Calculated properties

[LDA] AlBNAs in R3m: ΔEf = -0.7 eV atom⁻¹
[PBEsol] Cd3HgS4 in P-43m: ΔEf = -0.5 eV atom⁻¹
[LAK] A15 V3Pt (remark: doubtful: it includes the strain energy of another functional's geometry): ΔEf = -0.5 eV atom⁻¹
[r²SCAN] A15 triniobium tin: ΔEf = -0.2 eV atom⁻¹ [measured: NbSn0.3333 (alloy, Pm-3n): formation enthalpy = -21.59 kJ/mol (298 K, Knudsen effusion mass spectrometry at high temperature)]
[LDA] Ca6AsP2I3 in C2/m (remark: doubtful: it includes the strain energy of another functional's geometry): ΔEf = -1.6 eV atom⁻¹
[PET-OMAD-S (machine-learned potential)] BaSr3 in Fm-3m: ΔEf = 0.0 eV atom⁻¹
[MACE-MPA-0 (machine-learned potential)] TaCoCuAl in P4mm: ΔEf = -0.3 eV atom⁻¹
[r²SCAN] LaAlGe (lanthanum aluminum germanide) in P4/nmm: ΔEf = -0.5 eV atom⁻¹
[r²SCAN] CaMg2P2 in P-3m1: ΔEf = -1.1 eV atom⁻¹
[r²SCAN] TaMo2CN2 in P-6m2: ΔEf = -0.7 eV atom⁻¹
[PET-OMAD-S (machine-learned potential)] YSc3Sb4 in Pm-3m: ΔEf = -1.0 eV atom⁻¹
[PET-OMat-S (machine-learned potential)] IrPtAl2 in P4/mmm: ΔEf = -0.9 eV atom⁻¹
[SCAN] AlPO4 in I-4: ΔEf = -3.0 eV atom⁻¹ [measured: AlPO4 (phase not stated): formation enthalpy = -1733.8 kJ/mol, or -2.9949 eV/atom (single crystal, 298 K)]
[MACE-MPA-0 (machine-learned potential)] HfTaSi in Ima2: ΔEf = -0.6 eV atom⁻¹
[PBE] BaGa2H2 in P-3m1: ΔEf = -0.4 eV atom⁻¹
[PBE] TiHfCN in P3m1: ΔEf = -1.1 eV atom⁻¹